r2SCAN gives B10 Mg3 Rh2 in Cmmm, no. 65 a mean atomic volume of 9.6 Å³/atom.

r2SCAN predicts that BaSrTi2O6 in Amm2 has a r2SCAN electronic dielectric constant of 5.53. In experiments on Ba0.5Sr0.5TiO3 (alloy, Pm-3m), the electronic permittivity is 5.37 (298 K, square of refractive index, film deposited at 0% OMR, refractive index squared).

r2SCAN predicts that LiPbSb in P4/nmm has an enthalpy of formation of -0.38 eV/atom.

r2SCAN, of the electrons alone, at long wavelengths gives CaTa4O11 in P6322 an optical index n of 2.177 and an optical anisotropy Δn of 0.057.

r2SCAN+rVV10 predicts that SrPbO2 in P21/m has a lowest optical phonon frequency at Γ of 50 1/cm, a maximum phonon frequency ω_max at Γ (with NAC) of 601 1/cm and a lowest principal value of static εr of 8.70.

r2SCAN+rVV10 predicts that LaTeCl in Pnma has a mean atomic volume of 28.2 Å³/atom.

r2SCAN+rVV10 gives Bi2SeCl in R-3m a mean atomic volume of 31.2 Å³/atom.

r2SCAN+rVV10, from the optical spectrum gives BaCu4As2 in Cmmm a ħω_p (Drude) of 4.43 eV.

r2SCAN+rVV10 gives BaAg2SiS4 in I222 an enthalpy of formation of -1.07 eV/atom.

a learned potential, Reuss's bound at 300 K, on a structure that the potential relaxed and DFT didn't gives B1 Sb3 Zr5 in P6₃/mcm, no. 193 a Reuss bulk modulus at 300 K from a machine-learning interatomic potential of 129 GPa.

r2SCAN gives rock-salt rubidium fluoride a Fröhlich coupling constant for electrons of 4.54, an Eb of the large electron polaron of 164.0 meV, a Fröhlich coupling constant for holes of 13.99, a mean longitudinal optical phonon energy ħω_LO of 34 meV, a clamped-ion dielectric constant ε∞ for polaron modeling of 2.04 and a static dielectric constant ε0 in the Fröhlich polaron model of 6.1.

r2SCAN+rVV10 predicts that In2 Li2 Se4 Si1 in Ibam, no. 72 has a mass density of 4.37 g/cm^3, a signed distance to the hull of all other phases (positive above) of 152 meV/atom and a cohesion energy of 3.45 eV/atom.

r2SCAN+rVV10 predicts that Au2 P2 Tl1 in Cmcm, no. 63 has an enthalpy of formation of -0.18 eV/atom.

r2SCAN predicts that AgInSe2 in R-3m has an enthalpy of formation of -0.47 eV/atom. Experimentally, AgInSe2 (I-42d) has a formation enthalpy of -241.8 kJ/mol.

r2SCAN predicts that N4 Si1 Th2 in Fddd, no. 70 has a mass density of 8.67 g/cm^3, a signed distance to the hull of all other phases (positive above) of 38 meV/atom and a cohesion energy of 6.72 eV/atom.

HSE06 predicts that calcium titanate in R-3, no. 148 has a static dielectric constant ε0 of 18.0. When CaTiO3 (Pnma) is measured, the static permittivity is 330 (25 K, low-frequency dielectric measurement).

r2SCAN+rVV10 predicts that NdIr2PtB2 in Cmmm (remark: 4f moments left out) has a magnetic moment of 0.00 μB per atom.

r2SCAN gives Bi2 P3 Pd9 Sr1 in P6₃/mmc, no. 194 a mean atomic volume of 19.3 Å³/atom.

the learned potential PET-MAD, at its own relaxed structure and not DFT's gives H2 O3 Ti1 in Amm2, no. 38 a relaxed volume (MLIP only) of 8.64 Å³/atom, a ΔEf (MLIP-only relaxation) of -2.111 eV/atom and a ΔE_hull from MLFF-only structural relaxation of 83 meV/atom.

r2SCAN predicts that CaCoPt2Si2 in Cmmm has a mean atomic volume of 15.6 Å³/atom.

anisotropic Eliashberg theory in PBEsol gives In2 Lu1 in P6/mmm, no. 191 a critical temperature within the anisotropic Migdal–Eliashberg formalism of 0.4 K.

r2SCAN gives In2ThO4 in P4/mmm a mass density of 7.39 g/cm^3, a signed distance to the hull of all other phases (positive above) of 73 meV/atom and a cohesion energy of 5.77 eV/atom.

r2SCAN gives Be1 Cu3 Li2 in R-3m, no. 166 a mass density of 4.77 g/cm^3, a signed distance to the hull of all other phases (positive above) of 33 meV/atom, a cohesion energy of 3.14 eV/atom and a total density of states (TDOS) at EF of 0.32 per eV per atom.

PBEsol, quasi-harmonic to first order predicts that Mo3 P5 in P-6m2, no. 187 has a direction-averaged linear CTE at 300 K from PBEsol of 4.6 ppm/°C, an average linear thermal expansion coefficient from 300 to 1000 K calculated with PBEsol of 5.3 ppm/°C, a PBEsol Grüneisen parameter γ at 300 K of 0.99 and an αV BT (300 K, PBEsol) of 2.18 MPa/K.

r2SCAN+rVV10 predicts that Au2 Ba1 Bi2 in P4/nmm, no. 129 has a mean atomic volume of 28.6 Å³/atom.

r2SCAN predicts that Pd1 Sr1 Zn2 in Cmcm, no. 63 has a magnetic moment of 0.00 μB per atom.

r2SCAN+rVV10 gives Sr2SnI6 in R-3m a mean atomic volume of 43.7 Å³/atom.

the Bethe-Salpeter equation (on r2SCAN's bands) gives BiPO4 in C2 (gap: HSE06) a BSE binding energy of the lowest singlet exciton of 0.398 eV, an E(first bright exciton) − E(S1) of 0.000 meV, a total oscillator strength f_tot of the first bright exciton of 1.94 per nm³ and a lowest bright exciton oscillator strength for optimally polarised light of 5.8 per nm³.

r2SCAN predicts that cubic perovskite praseodymium aluminate has an orientation-averaged dn/dp of -0.22 10⁻³ per GPa, a highest photoelastic stress coefficient of 1.75 per TPa, a max. AOFM for longitudinal acoustic waves of 0.15 10⁻¹⁵ s³/kg and a maximum Brillouin figure of merit n⁷p²/(ρv) of 1.4 10⁻⁹ m² s/kg.

r2SCAN+rVV10 gives Br4 Hg1 Ni1 in R-3m, no. 166 an average electron effective mass of 2.33 m₀.

r2SCAN gives Be2 Pd1 in I4/mmm, no. 139 a calculated band gap of 0.00 eV.

r2SCAN gives Ca1 Li2 Si2 in I4/mmm, no. 139 an enthalpy of formation of -0.37 eV/atom.